bixbyite indium sesquioxide was studied in HSE06+D3, where its calculated minimum direct energy gap equals 2.76 eV. As measured, it has an optical gap of 3.75 eV (undoped).
thallium vanadium sulfide (space group I-43m, no. 217) (on the r2SCAN+rVV10 structure) was studied in mTASK, where its calculated minimum direct energy gap equals 2.53 eV. Measurements on Tl3VS4 (I-43m) find an optical gap of 1.8 eV (optical transmittance edge).
Within HSE06 with spin-orbit coupling, B1 lead(II) selenide (on the r2SCAN+rVV10 structure) is found to have a calculated minimum direct energy gap of 0.15 eV. In the lab, it shows a smallest direct gap of 0.29 eV (rocksalt, 300 K, direct).
Within PBE, AgTe (space group Pnma, no. 62) is found to have a calculated minimum direct energy gap of 0.35 eV. In the lab, it shows a band gap of 0.73 eV (orthorhombic).
Ta2K3AsS11 (space group Cc, no. 9) was studied in LAK, where its calculated minimum direct energy gap equals 2.41 eV. As measured, it has an optical gap of 2.21 eV (powder, electronic absorption spectroscopy).
Within HSE06 with spin-orbit coupling, calciotantite (Ta4CaO11) (on the r2SCAN structure) is found to have a calculated minimum direct energy gap of 5.09 eV. As measured, it has a band gap of 4.5 eV (optical transmission).
Within PBE0, cubic gallium(III) phosphide is found to have a calculated minimum direct energy gap of 3.39 eV. Experiment gives it a smallest direct gap of 2.77 eV (E0 transition).
Within PBE0, tetragonal thallium indium telluride is found to have a calculated minimum direct energy gap of 1.80 eV.
Within mTASK, BiPbO2Cl (space group Cmcm, no. 63) (on the r2SCAN structure) is found to have a calculated minimum direct energy gap of 3.65 eV. As measured, BiPbO2Cl (Cmcm) has an optical gap of 2.45 eV (at an unstated temperature, by diffuse reflectance, on a powder).
Within PBE0, chiolite (Al3Na5F14) is found to have a calculated minimum direct energy gap of 9.81 eV.
ZnGdCsTe3 (space group Cmcm, no. 63) was studied in LDA, where its calculated minimum direct energy gap equals 0.92 eV. When ZnGdCsTe3 (Cmcm) is measured, the optical gap is 2.13 eV (at an unstated temperature, by optical absorption, on a single crystal).
Hg3Se2Br2 (space group C2/m, no. 12) (on the r2SCAN+rVV10 structure) was studied in evGW0, where its calculated minimum direct energy gap equals 2.98 eV. In the lab, it shows a band gap of 2.22 eV (direct).